{"compound": "Li5HfNAs2", "space_group": "P4/mmm, no. 123", "method": "DFT (PBEsol)", "heat of formation [eV per atom]": -0.8}
{"compound": "PbNb2O6 (lead niobate)", "space_group": "R3, no. 146", "system": "ε_biax = -0.5% in the (0001) plane", "method": "PET-OMAD-S (machine-learned potential)", "remark": "doubtful", "mean atomic volume [A^3/atom]": 13, "experimental value": "unstrained PbNb2O6 (R3m): volume = 13.62 Å³/atom (diffraction)"}
{"compound": "rhombohedral KAsF6", "space_group": "R-3", "system": "-3% uniaxial strain along [11-20]", "method": "PET-MAD-S 1.6 (machine-learned potential)", "mean atomic volume [A^3/atom]": 14, "experimental value": "unstrained KAsF6 (R-3): volume = 14.17 Å³/atom (291 K, diffraction)"}
{"compound": "cadmium mercury sulfide Cd2HgS3", "space_group": "I-4m2, no. 119", "method": "revPBE", "remark": "without LO-TO splitting", "highest optical phonon frequency at Γ [cm^-1]": 259}
{"compound": "Li-Zr-Pt compound LiZrPt2", "space_group": "Fm-3m, no. 225", "system": "4 GPa", "method": "PW91", "mean atomic volume [A^3/atom]": 16}
{"compound": "RbBF4", "space_group": "P4/mbm", "method": "PET-MAD-S 1.6 (machine-learned potential)", "softest optical mode frequency at q = 0 (negative if unstable) [cm^-1]": -818.9}
{"compound": "holmium vanadium germanide HoVGe", "space_group": "Pnma, no. 62", "method": "DFT (PBE)", "mean atomic volume [A^3/atom]": 20}
{"compound": "Ta2Nb2TiMoN6", "space_group": "P-6, no. 174", "method": "DFT (PBE)", "mean atomic volume [A^3/atom]": 11}
{"compound": "WTeSe", "system": "two-dimensional structure", "method": "Stillinger-Weber (force field)", "softest optical mode frequency at q = 0 (negative if unstable) [cm^-1]": 96.34}
{"compound": "molybdenum tin nitride MoSnN2", "space_group": "R-3m, no. 166", "system": "7.5 GPa", "method": "AM05", "electronic DOS in a window of about ±0.2 eV centered on the Fermi energy [states/eV per atom]": 0.576, "average vF [10⁵ m/s]": 4.112}
{"compound": "BAl3P2As2", "space_group": "P3m1, no. 156", "method": "GFN1-xTB (tight binding)", "G_VRH [GPa]": 37.08, "modulus of elasticity (Hill average) [GPa]": 96.68, "C11 [GPa]": 134.2, "C12 [GPa]": 59.80, "C13 [GPa]": 43.30, "C33 [GPa]": 179.2}
{"compound": "cubic molybdenum monocarbide", "method": "DFT (PBE)", "mean atomic volume [A^3/atom]": 10}
{"compound": "titanium yttrium oxide TiYO3", "space_group": "P3m1, no. 156", "system": "20 GPa", "method": "DFT (PBE)", "electronic DOS in a window of about ±0.2 eV centered on the Fermi energy [states/eV per atom]": 0.365, "spin polarisation near the Fermi level [%]": 94.92, "maximum site-projected spin moment [Bohr magnetons]": 0.843, "experimental value": "TiYO3 (Pnma) at ambient pressure: ordered moment = 0.77 μB (powder, for Ti, low temperature, neutron diffraction)"}
{"compound": "LiI", "space_group": "P63mc", "system": "-2.25% biaxial strain in the (0001) plane, other dimensions held", "method": "DFT (PBEsol)", "static relative permittivity": 5, "experimental value": "unstrained LiI (Fm-3m): static permittivity = 16.85"}
{"compound": "Nb-Au compound NbAu", "space_group": "P4/nmm, no. 129", "system": "at the lattice parameters of NbW", "method": "DFT (PBE)", "electronic DOS in a window of about ±0.2 eV centered on the Fermi energy [states/eV per atom]": 0.664}
{"compound": "Cs2SnBr6 (cesium hexabromostannate(IV))", "space_group": "Fm-3m, no. 225", "system": "at the lattice parameters of Cs2SnCl6", "method": "HSEsol", "calculated electronic band gap [eV]": 2.1}
{"compound": "Ti2N2O", "space_group": "Cmc2_1, no. 36", "method": "vdW-DF", "mean atomic volume [A^3/atom]": 17}
{"compound": "CuAlCl4 (cuprous tetrachloroaluminate)", "space_group": "P2/m, no. 10", "system": "-2.4% uniaxial deformation along [100]", "method": "PBE+D4", "electron effective mass m* [m_0]": 0.46}
{"compound": "ordered Si0.5Sn0.5", "space_group": "P6_3mc, no. 186", "method": "DFT (LDA)", "total-energy difference E − E_Pmma [meV/atom]": -184.6}
{"compound": "titanium tantalum tungsten silicide TiTaWSi6", "space_group": "P2, no. 3", "system": "uniaxial strain ∥ [001]: +3%, transverse dimensions constant", "method": "DFT (PBEsol)", "electronic DOS in a window of about ±0.2 eV centered on the Fermi energy [states/eV per atom]": 0.353, "strain energy [meV/atom]": 13.78, "uniaxial normal stress (compression negative) [GPa]": 10.38}
{"compound": "MoSi3C4", "space_group": "Cm, no. 8", "method": "WC", "calculated electronic band gap [eV]": 0.0}
{"compound": "Ba2PNbO6", "space_group": "P4/mmm, no. 123", "method": "DFT (PBEsol)", "remark": "doubtful: it includes the strain energy of another functional's geometry", "heat of formation [eV per atom]": -2.5}
{"compound": "SnSb2O4", "space_group": "R-3m", "system": "at 1 GPa", "method": "PBE+D3(BJ)", "a [Å]": 3.529, "lattice constant c [Å]": 30.50, "mass per unit volume [g/cm3]": 6.455, "average nearest-neighbor distance [Å]": 2.330, "shortest bond length from O to its first coordination sphere [Å]": 2.213, "longest O bond length in the first coordination shell [Å]": 2.584}
{"compound": "NbVN2", "space_group": "Pmma", "system": "+1% biaxial strain in the (010) plane", "method": "rev-vdW-DF2", "electronic DOS in a window of about ±0.2 eV centered on the Fermi energy [states/eV per atom]": 0.306}